Simulation summary

compound & space group & case & method & volume [Å³ per atom] & experiment \\
\hline
β-AlLi & Fd$\bar{3}$m & 15 GPa & DFT-LDA & 12.6 & - \\
half-Heusler ScNiSb & F-43m & +2.25% biaxial strain in the (001) plane & DFT (PBEsol) & 18.9 & - \\
Zn$_{2}$STe & R3m & uniaxial strain ε = -1% along [0001] & PET-MAD-S 1.6 (machine-learned potential) & 23.8 & - \\
C & Fd-3m & at 12 GPa & DFT (PBE) & 5.5 & C (Fd-3m) at ambient pressure: volume 5.67 Å³/atom (323 K, diffraction) \\
TiSi & Fm$\bar{3}$m & - & SevenNet-0 (machine-learned potential) & 16.6 & - \\
Al$_{2}$CuRh & P4/mmm & - & MACE-MPA-0 (machine-learned potential) & 13.3 & - \\
PbBaSe$_{2}$ & P4/mmm & - & DFT (PBEsol) & 31.9 & - \\
Sn$_{2}$CaSb$_{2}$ & P$\bar{3}$m1 & - & DFT (PBEsol) & 30.9 & - \\
Ru$_{3}$TaAl$_{2}$ & P4/mmm & - & r2SCAN meta-GGA & 14.2 & - \\
MgAgSb & F-43m & at 3 GPa & PET-OMAD-S (machine-learned potential) & 21.6 & MgAgSb (I-4c2) at ambient pressure: volume 22.27 Å³/atom (diffraction) \\
AlBP$_{2}$ & P$\bar{4}$m2 & 20 GPa & PBE+D3(BJ) & 13.6 & - \\
zinc-blende CdS & - & - & revPBE+D3(BJ) & 24.7 & volume 24.81 Å³/atom (diffraction) \\